{"compound": "CDyFN2", "space_group": "Cmcm", "method": "r²SCAN", "volume [Å^3/atom]": 11.7}
{"compound": "(110)-oriented Al2O6W surface", "space_group": "P42/mnm", "method": "r2SCAN+U", "ionisation energy [eV]": 7.76}
{"compound": "Ba2O6PbTe", "space_group": "C2/m", "method": "r2SCAN+rVV10", "volume [Å^3/atom]": 16.0}
{"compound": "Hf2Pd2SbSn", "space_group": "P-4m2", "method": "r2SCAN+rVV10", "formation energy per atom [eV atom⁻¹]": -0.70}
{"compound": "thortveitite (Sc2Si2O7)", "space_group": "C2/m", "method": "r²SCAN", "volume [Å^3/atom]": 11.5, "experiment": "volume = 11.47 Å³/atom (diffraction)"}
{"compound": "chalcopyrite BeSiAs2", "space_group": "I-42d", "method": "HSE06 with spin-orbit coupling", "ΔE_g (smallest vertical gap minus band gap, HSE06 with SOC) [eV]": 0.01, "decrease in the HSE06 bandgap on including SOC [eV]": 0.10}
{"compound": "Pt2BrCl3", "space_group": "Cmc21", "method": "HSE06", "volume [Å^3/atom]": 31.7}
{"compound": "(21-31)-oriented Al3CZr5 surface", "space_group": "P63/mcm", "method": "r²SCAN", "surface formation energy [J m⁻²]": 1.91}